spinel CuCr2Se4: calculated and measured properties

### Bulk modulus
| source | value | notes |
|---|---|---|
| r2SCAN meta-GGA | 80 GPa | calculated |
| expt. | 82 GPa | powder, 300 K, diamond-cell X-ray diffraction in helium |

### Resistivity at 300 K
| source | value | notes |
|---|---|---|
| DFT (PBEsol) | 71 μΩ cm | calculated |
| expt. | 280 μΩ cm | spinel, polycrystal, 298 K, hot-pressed, >90% dense, Van der Pauw |
| expt. | 382 μΩ cm | spinel, ceramic, 298 K, conductivity, pressure-sintered, 98.5% dense |

### Band gap
| source | value | notes |
|---|---|---|
| SCAN | 0.00 eV | calculated |
| r2SCAN meta-GGA | 0.00 eV | calculated |
| LAK | 0.00 eV | calculated |
| DFT-LDA | 0.00 eV | calculated |
| WC | 0.00 eV | calculated |
| DFT (PBEsol) | 0.00 eV | calculated |
| HSE03 | 0.00 eV | calculated |
| r²SCAN+rVV10 | 0.00 eV | calculated |
| HSE06 hybrid DFT | 0.00 eV | calculated |
| DFT (PBE) | 0.00 eV | calculated |
| expt. | 0 eV | spinel, metallic, no gap |

### Net moment
| source | value | notes |
|---|---|---|
| DFT (PBE) | 0.739 μB/atom | calculated |
| LAK | 0.751 μB/atom | calculated |
| SCAN | 0.761 μB/atom | calculated |
| DFT (PBEsol) | 0.735 μB/atom | calculated |
| r²SCAN+rVV10 | 0.749 μB/atom | calculated |
| DFT-LDA | 0.726 μB/atom | calculated |
| WC | 0.737 μB/atom | calculated |
| HSE06 hybrid DFT | 0.811 μB/atom | calculated |
| HSE03 | 0.803 μB/atom | calculated |
| r2SCAN meta-GGA | 0.751 μB/atom | calculated |
| expt. | 0.706 μB | saturation moment per atom, spinel, 4 K |
| expt. | 0.719 μB/atom | give or take 0.13, at 4.2 K, by magnetisation measurement |
| expt. | 0.68 μB | saturation moment per atom, 5 K, magnetometry |
| expt. | 0.7243 μB | saturation moment per atom, single crystal, saturation magnetization |

### Volume
| source | value | notes |
|---|---|---|
| DFT (PBEsol) | 19.08 Å³/atom | calculated |
| r²SCAN+rVV10 | 19.67 Å³/atom | calculated |
| DFT-LDA | 18.36 Å³/atom | calculated |
| PET-OMat-S (machine-learned potential) | 20.05 Å³/atom | calculated |
| CHGNet 0.3.0 (machine-learned potential) | 20.2 Å³/atom | calculated |
| WC | 19.71 Å³/atom | calculated |
| DFT (PBE) | 20.09 Å³/atom | calculated |
| SevenNet-l3i5 (machine-learned potential) | 20.1 Å³/atom | calculated |
| r2SCAN meta-GGA | 19.94 Å³/atom | calculated |
| expt. | 19.72 Å³/atom | 293 K, diffraction |

### Density
| source | value | notes |
|---|---|---|
| DFT (PBE) | 5.697 g/cm³ | calculated |
| DFT-LDA | 6.245 g/cm³ | calculated |
| r²SCAN+rVV10 | 5.83 g/cm³ | calculated |
| DFT (PBEsol) | 6.01 g/cm³ | calculated |
| r2SCAN meta-GGA | 5.75 g/cm³ | calculated |
| expt. | 5.818 g/cm³ | spinel, ceramic, X-ray density |

### Lattice constant a
| source | value | notes |
|---|---|---|
| DFT (PBE) | 10.41 Å | calculated |
| DFT-LDA | 10.09 Å | calculated |
| DFT (PBEsol) | 10.22 Å | calculated |
| expt. | 10.36 Å | spinel |
| expt. | 10.337 Å | spinel, X-ray diffraction |